{"compound": "InN3Sc2", "space_group": "#156", "system": "oxygen-for-nitrogen substitution (O_N) (next to 4 Sc), doped with 8.33% oxygen", "method": "DFT-LDA", "remark": "doubtful: the moment doesn't fit the electron count, so bands are partly filled on this k-mesh", "calculated widest band gap in the vicinity of the Fermi level [eV]": 1.699, "calculated HOMO-LUMO gap [eV]": 0.000}
{"compound": "ClCsITl(110) surface", "space_group": "#99", "system": "slab thickness = 10.5 Å", "method": "HSE06@PBE", "ionization energy [eV]": 5.5}
{"compound": "wurtzite InP", "space_group": "P63mc", "system": "(10-10) surface, 10.8 Å film", "method": "HSE06@PBE", "conduction band minimum below the vacuum level [eV]": 3.8, "experiment": "InP (zincblende, F-43m): electron affinity 4.38 eV"}
{"compound": "TaNbN2", "space_group": "P-6m2", "system": "(11-20) surface, 7.3 Å film", "method": "DFT (PBE)", "average DOS within approximately ±0.2 eV of the Fermi level [states/eV per atom]": 0.522}
{"compound": "Cd6Se5Te", "space_group": "#1", "method": "DFT (r2SCAN)", "calculated widest band gap in the vicinity of the Fermi level [eV]": 0.829, "calculated HOMO-LUMO gap [eV]": 0.829}
{"compound": "HfNTi(010) surface", "space_group": "#65", "system": "slab thickness = 14.9 Å", "method": "DFT (r2SCAN)", "surface energy [J m⁻²]": 2.8}
{"compound": "AlSb(110) surface", "system": "slab thickness = 8.7 Å", "method": "DFT (r2SCAN)", "remark": "doubtful: it includes the strain energy of another functional's geometry", "surface energy [J m⁻²]": 0.6}
{"compound": "TiSnS2Se2", "space_group": "Cm", "method": "r2SCAN+D3(BJ)", "volume per atom [Å3/atom]": 23}
{"compound": "Hf2CN", "space_group": "R-3m", "system": "(10-10) surface, 5.5 Å film", "method": "DFT-LDA", "mean NN distance [Å]": 2.058, "film thickness (nucleus to nucleus) [Å]": 4.212, "separation of the closest pair of atoms [Å]": 2.008}
{"compound": "BiS3SbY4", "space_group": "#187", "method": "DFT (r2SCAN)", "remark": "doubtful: it includes the strain energy of another functional's geometry", "ΔH_f [eV/atom]": -1.7}
{"compound": "GeSi15", "space_group": "#8", "system": "neutral vacancy on the silicon sublattice (V_Si) (site 12 of 15), 48-atom supercell", "method": "DFT (r2SCAN)", "remark": "doubtful: the moment doesn't fit the electron count, so bands are partly filled on this k-mesh", "net spin magnetization integrated over the cell [μ_B]": 1, "highest spin moment of any atom [μ_B]": 0.215}
{"compound": "FeO4Sb", "space_group": "#65", "system": "neutral vacancy on the iron sublattice (V_Fe), 24-atom supercell", "method": "DFT (PBEsol)", "remark": "doubtful: the moment doesn't fit the electron count, so bands are partly filled on this k-mesh", "net spin magnetization integrated over the cell [μ_B]": 3.778, "highest spin moment of any atom [μ_B]": 2.307}
{"compound": "MoSSe", "space_group": "P63mc", "system": "sheet, 1 layer", "method": "DFT-LDA", "remark": "doubtful", "ionization energy [eV]": 6.2}
{"compound": "Hf4Nb2CN5", "space_group": "P3m1", "system": "Sn substituting for Nb (next to 3 C and 3 N), 16.7% Sn", "method": "DFT (PBEsol)", "average DOS within approximately ±0.4 eV of the Fermi level [states/eV per atom]": 0.292}
{"compound": "TeZn", "system": "film, in (10-10) orientation,, approximately 11 Å thick, with O on the outermost Te sites", "method": "PBE+D3", "ionization energy [eV]": 5.2}
{"compound": "CoAgCu2", "space_group": "P-6m2", "system": "(11-20) surface, 7.8 Å film", "method": "DFT (r2SCAN)", "remark": "doubtful: it includes the strain energy of another functional's geometry", "surface energy [J m⁻²]": 1.3}
{"compound": "Rh2Sn", "space_group": "#62", "system": "indium-for-tin substitution (In_Sn), doped with 25% indium", "method": "DFT (r2SCAN)", "average DOS within approximately ±0.4 eV of the Fermi level [states/eV per atom]": 0.682}
{"compound": "AlB3N4", "space_group": "#156", "method": "DFT (PBEsol)", "volume per atom [Å3/atom]": 7}
{"compound": "SbInSeTe2", "system": "sheet", "method": "DFT-LDA", "remark": "doubtful", "conduction band minimum below the vacuum level [eV]": 4.6}
{"compound": "CO2Si2", "system": "2D slab", "method": "hybrid DFT (HSE06)", "conduction band minimum below the vacuum level [eV]": 4.0}
{"compound": "AsBr3Y2", "space_group": "#123", "method": "DFT (PBEsol)", "average DOS within approximately ±0.4 eV of the Fermi level [states/eV per atom]": 0.246}
{"compound": "GeSb2Se4", "space_group": "#160", "system": "2D slab, 1L", "method": "hybrid DFT (HSE06)", "remark": "doubtful", "calculated E_g (direct) [eV]": 0.630}
{"compound": "Cr8Nb3Ta", "space_group": "#156", "method": "MACE-MPA-0 (machine-learned potential)", "ΔH_f [eV/atom]": -0.1}
{"compound": "GeNi2Si(001) surface", "space_group": "#4", "system": "slab thickness = 4.6 Å", "method": "r2SCAN+rVV10", "calculated band gap [eV]": 0.0}
{"compound": "rutile-type Br2Ca(001) surface", "system": "slab thickness = 11.0 Å", "method": "SCAN", "conduction band minimum below the vacuum level [eV]": 1.8}
{"compound": "CdSSeSn", "space_group": "#160", "system": "2D slab, 2-layer-thick film", "method": "rev-vdW-DF2", "remark": "doubtful", "conduction band minimum below the vacuum level [eV]": 4.6}
{"compound": "AgInS2", "space_group": "R-3m", "system": "(11-20) surface, 7.6 Å film", "method": "HSE06@PBE", "calculated band gap [eV]": 3.6, "experiment": "bulk AgInS2 (I-42d): band gap 1.86 eV (300 K, polarized electroreflectance)"}
{"compound": "MgO3Si", "space_group": "#12", "method": "MACE-MPA-0 (machine-learned potential)", "lowest optical phonon frequency at Γ (imaginary shown as negative) [cm-1]": 163.4}
{"compound": "Co2Fe2NiRu", "space_group": "#107", "method": "DFT (PBEsol)", "magnetization M [μB/atom]": 1.2}
{"compound": "In2SeS", "space_group": "R3m", "system": "Br substituting for S (site 2 of 2), 1 in 8", "method": "DFT-LDA", "remark": "doubtful: the moment doesn't fit the electron count, so bands are partly filled on this k-mesh", "calculated widest band gap in the vicinity of the Fermi level [eV]": 0.218, "calculated HOMO-LUMO gap [eV]": 0.000}
{"compound": "MgZnSi2N4", "space_group": "Pc", "system": "neutral Si vacancy (site 2 of 2), 32-atom cell", "method": "PBEsol+D3", "net spin magnetization integrated over the cell [μ_B]": 3.995, "highest spin moment of any atom [μ_B]": 0.274}
{"compound": "AlGaO3", "space_group": "#8", "system": "nitrogen-for-oxygen substitution (N_O) (next to 1 Al and 2 Ga), 1-in-18 replacement", "method": "DFT (PBE)", "net spin magnetization integrated over the cell [μ_B]": 1, "highest spin moment of any atom [μ_B]": 0.546}